Calculated properties

K₂NaAsCl₆ (space group #148) by r2SCAN+rVV10 -> average volume per atom 26.3 Å3/atom
Ba₂Ca₃Ag₄ (space group #14) by DFT-r2SCAN -> average volume per atom 31.8 Å3/atom
AuAsTe₂ (space group #3) by r2SCAN+rVV10 -> average volume per atom 30.1 Å3/atom
Ca3Au3Al (space group C2/m) by DFT-r2SCAN -> average volume per atom 24.1 Å3/atom
Cu₄Ag₃Au₂ (space group #12) by DFT-r2SCAN -> average volume per atom 14.8 Å3/atom
BiAuOTe (space group #129) by DFT-r2SCAN -> average volume per atom 21.1 Å3/atom
CuSb₂Xe₂F₁₆ (space group #14) by r2SCAN+U+rVV10 -> average volume per atom 16.6 Å3/atom
Mn₇Sb₁₀O₁₈Br₈ (space group #2) by r2SCAN+U+rVV10 -> average volume per atom 19.3 Å3/atom [expt.: volume 19.50 Å³/atom (293 K, diffraction)]
Na₉ScMo₆O₂₄ (space group #148) by DFT-r2SCAN -> average volume per atom 15.4 Å3/atom [expt.: volume 15.60 Å³/atom (295 K, diffraction)]
Ca3Zn4 (space group Immm) by DFT-r2SCAN -> average volume per atom 24.3 Å3/atom
C₆H₈N₂O (space group #14) by r2SCAN+rVV10 -> average volume per atom 8.7 Å3/atom [expt.: volume 9.36 Å³/atom (297 K, diffraction)]
Ti₂VIn (space group #123) by DFT-r2SCAN -> average volume per atom 17.4 Å3/atom
CuHgH2F8 (space group P-1) by r2SCAN+rVV10 -> average volume per atom 11.2 Å3/atom
MgCdTeSe (space group #24) by r2SCAN+rVV10 -> average volume per atom 30.4 Å3/atom
LiSbOS (space group #29) by r2SCAN+rVV10 -> average volume per atom 18.5 Å3/atom
HfZr3As4 (space group P3m1) by DFT-r2SCAN -> average volume per atom 20.3 Å3/atom
ThIrBi (space group #216) by r2SCAN+rVV10 -> average volume per atom 26.2 Å3/atom
ScCo₃Ge₂ (space group #191) by DFT-r2SCAN -> average volume per atom 13.7 Å3/atom
Cs₂ZnP₂Se₆ (space group #2) by r2SCAN+rVV10 -> average volume per atom 30.1 Å3/atom
TaNbGe (space group #69) by DFT-r2SCAN -> average volume per atom 16.9 Å3/atom
Rh₅IrAl₆ (space group #65) by DFT-r2SCAN -> average volume per atom 13.2 Å3/atom
K2CaPbBr6 (space group P21/c) by r2SCAN+rVV10 -> average volume per atom 33.6 Å3/atom
BaGe2F6 (space group C2/c) by DFT-r2SCAN -> average volume per atom 16.6 Å3/atom
ordered BaSe₀.₂₅S₀.₇₅ (space group #10) by r2SCAN+rVV10 -> average volume per atom 33.0 Å3/atom
In5Se5Br (space group Pmn21) by r2SCAN+rVV10 -> average volume per atom 26.8 Å3/atom [expt.: volume 26.48 Å³/atom (diffraction)]
Li₃ScNp₂Se₆ (space group #12) by DFT-r2SCAN -> average volume per atom 23.4 Å3/atom
Hf₂MnCo₂ (space group #71) by DFT-r2SCAN -> average volume per atom 15.5 Å3/atom
La₄SnBiSe₂ (space group #10) by r2SCAN+rVV10 -> average volume per atom 32.1 Å3/atom
C₉H₁₂Br₂CuN₄O₃ (space group #2) by r2SCAN+rVV10 -> average volume per atom 10.3 Å3/atom
Ni3V2Se8 (space group Pbam) by DFT-r2SCAN -> average volume per atom 20.1 Å3/atom
MgZr₂Ir₂ (space group #127) by DFT-r2SCAN -> average volume per atom 19.0 Å3/atom
PrNiZn (space group #189) by DFT-r2SCAN -> average volume per atom 19.2 Å3/atom